Calculated properties

We ran PBEsol+D3 on ordered GaP0.4As0.6 (space group Cm) (remark: doubtful: it includes the strain energy of another functional's geometry) and found that its energy of formation is -0.3 eV per atom.
We ran revPBE on the (11-20) layered alpha-LiAlO2 surface (7.1 Å thick film) and found that its electron affinity is 2.2 eV.
We ran PBE+D3(BJ) on S (space group P3221) and found that its mean electron mass is 1.25 electron masses.
When the (11-20) In2AlPSb2 surface (space group P3m1) (8.7 Å thick film) is calculated with DFT (PBEsol), the surface energy is 0.3 J/m².
We ran rSCAN on the (010) TiSi2-type TiGe2 surface (10.7 Å thick film) and found that its density of states within about 0.2 eV of the Fermi level is 0.474 states/eV per atom.
We ran r2SCAN meta-GGA on the (11-20) Cu2InScO4 surface (space group P-3m1) (6.5 Å thick film) and found that its electron affinity is 3.7 eV.
We ran DFT (PBE) on RuTaO4 (space group Cmmm) and found that its volume is 11 Å³ per atom.
When the (100) ordered Hf0.5Zr0.5Si surface (space group Pmn21) (3.8 Å thick film) is calculated with DFT (PBE) (remark: doubtful: it includes the strain energy of another functional's geometry), the surface energy is 1.9 J/m².
When Ga3As2Sb (space group Cc) is calculated with DFT (PBEsol), the energy of formation is -0.2 eV per atom.
When neutral B at an interstitial site (B_i) in simple cubic Ge (32-atom simulation cell, with respect to the elemental phases) is calculated with DFT (PBE) (remark: doubtful: it includes the strain energy of another functional's geometry), the defect formation energy is 2.1 eV.
We ran HSE06 hybrid DFT on the (100) LaCuOSe surface (space group P4/nmm) (8.0 Å thick film) and found that its theoretical band gap is 2.4 eV. Measurements on bulk LaCuOSe (P4/nmm) find a band gap of 2.82 eV.
When β-Nb2C is calculated with DFT (PBE), the volume is 14 Å³ per atom.
When the (001) surface of Mo (space group Im-3m) (6.3 Å film) is calculated with r2SCAN meta-GGA, the work function is 3.8 eV. In experiments on the (001) surface of Mo (Im-3m), the work function is 4.53 eV (bcc, single crystal, (001) face).
When the (11-20) surface of Li2GeWO6 (space group R-3) (7.6 Å film) is calculated with revPBE, the theoretical smallest direct gap is 1.929 eV.
We ran EAM (force field) on Fe2MoNi2 (space group C2/m) and found that its shear modulus (Hill average) is 58.96 GPa, its Young's modulus (Hill average) is 156.5 GPa, its highest zone-centre vibration of the computed cell is 280.5 cm⁻¹, its energy of mixing from Fe3Ni2 and Mo3Ni2 in the C2/m structure is -15.22 meV/atom, its Poisson's ratio (Hill average) is 0.327 and its longitudinal speed of sound in a polycrystal is 5.159 km/s.
We ran rev-vdW-DF2 on neutral Ga on the Ge site (Ga_Ge) (site 1 of 2) in GaGe2SbTe5 (space group P3m1) (36-atom simulation cell) and found that its density of states within about 0.4 eV of the Fermi level is 0.371 states/eV per atom.
When NaTaS2O (space group P4/mmm) is calculated with r2SCAN meta-GGA (remark: doubtful: it includes the strain energy of another functional's geometry), the energy of mixing from NaTaO3 and NaTaS3 in the Pm-3m structure is -41.24 meV/atom.
We ran DFT (PBEsol) on the (110) NbCo2Al surface (space group P4/mmm) (7.9 Å thick film) (remark: doubtful: it includes the strain energy of another functional's geometry) and found that its surface energy is 2.6 J/m².
When a 2D form of ordered Hf0.5Ti0.5AsBr (space group Pm) (N = 2 layers) is calculated with PBE+D3(BJ) (remark: doubtful), the ionization potential is 4.4 eV.
We ran HSE06@PBE on a 2D form of ZrAsBr (space group P3m1) (N = 3 layers) (remark: doubtful: differences from other cells or methods may come from unequal k-meshes, smearings or other settings) and found that its ionization potential is 6.3 eV.
We ran DFT (PBEsol) on the (100) CoFe surface (space group Cmmm) (8.4 Å thick film) and found that its largest spin moment on one atom is 2.867 μB.
We ran DFT (PBEsol) on the (001) cubic Mo4GaS8 surface (9.7 Å thick film) and found that its surface energy is 0.5 J/m².
We ran BLYP+D3 on an As atom occupying a Se lattice site (As_Se) (next to 3 Sb) in a sheet of BiSbSe3 (substitution level 1/21) (remark: doubtful: the moment doesn't fit the electron count, so bands are partly filled on this k-mesh) and found that its theoretical widest gap near the Fermi level is 0.735 eV and its theoretical gap between filled and empty levels is 0.000 eV.
We ran r2SCAN meta-GGA on a Ta atom occupying a Hf lattice site (Ta_Hf) in a sheet of ordered Hf0.5Zr0.5S2 (x_Ta = 16.7%) and found that its work function is 5.3 eV.
We ran DFT (PBEsol) on Cu3AgI4 (space group P-43m) and found that its theoretical widest gap near the Fermi level is 1.069 eV and its theoretical gap between filled and empty levels is 1.069 eV.
We ran PBE+D3(BJ) on a neutral Li interstitial in Mo2SSe3 (space group P3m1) (24-atom cell, from the pure elements) and found that its defect formation energy is -0.7 eV.
We ran DFT (PBEsol) on the (11-20) Co3Ge2 surface (space group P-6m2) (5.8 Å thick film) and found that its work function is 4.9 eV.
When the (100) ordered W0.5Mo0.5Si2 surface (space group C2/m) (11.8 Å thick film) is calculated with DFT (PBE), the surface energy is 2.4 J/m².
When a 2D form of Janus PtSSe (space group P3m1) (N = 4 layers) is calculated with LDA (VWN) (remark: doubtful), the density of states within about 0.2 eV of the Fermi level is 0.176 states/eV per atom.
When the (100) Li3AgCl3Br surface (space group I4mm) (10.3 Å thick film) is calculated with HSE03, the theoretical band gap is 3.9 eV.
We ran WC on the (11-20) MnCo surface (space group P-6m2) (6.1 Å thick film) (remark: doubtful) and found that its work function is 3.6 eV.
When SnPbSi3Ge5 (space group P1) is calculated with PET-MAD-S 1.6 (machine-learned potential), the volume is 24 Å³ per atom.